[HSE06] In2Se3 (space group R3m, No. 160): computed least direct gap = 1.51 eV, computed band gap with spin-orbit coupling = 1.29 eV [expt.: band gap 1.25 eV (alpha (3R), rhombohedral layered, 300 K, scanning tunnelling spectroscopy)]
[HSE06] Hf3Zr3Mo4N6S8Br4F2 (space group P3): computed least direct gap = 2.25 eV
[HSE06] K2Sn2O3 (space group R32, No. 155): computed least direct gap = 1.68 eV, computed band gap with spin-orbit coupling = 1.56 eV
[HSE06] CaAs (space group P-62m, No. 189): computed least direct gap = 1.58 eV, computed band gap with spin-orbit coupling = 0.30 eV
[HSE06] wolframite-type NiMoO4: computed least direct gap = 3.50 eV, density = 5.73 g/cm³, energy above competing phases = 27 meV/atom [expt.: band gap 1.7 eV (polycrystal, 295 K, optical reflectance edge)]
[r2SCAN+rVV10] Ge2ClF3 (space group P212121, No. 19): computed least direct gap = 4.30 eV
[HSE06] La2BeO4 (space group Pnma, No. 62): computed least direct gap = 5.25 eV, computed band gap with spin-orbit coupling = 5.24 eV, density = 5.46 g/cm³, energy above competing phases = 18 meV/atom
[HSE06] Lu3Mg2GaGe2O12 (space group I41/acd): computed least direct gap = 5.14 eV
[HSE06] Ga2Te5 (space group I4/m, No. 87): computed least direct gap = 1.56 eV, computed band gap with spin-orbit coupling = 1.44 eV [expt.: Ga2Te5 (I4/m): smallest direct gap 1.36 eV (film, optical absorption corrected for scattering)]
[HSE06] Cs2KYH6 (space group P4/mmm, No. 123): computed least direct gap = 1.68 eV, computed band gap with spin-orbit coupling = 1.17 eV
[HSE06] α-Li2O: computed least direct gap = 7.10 eV
[HSE06] MgFeGe2O6 (space group R3, No. 146): computed least direct gap = 2.99 eV, density = 5.40 g/cm³, energy above competing phases = 21 meV/atom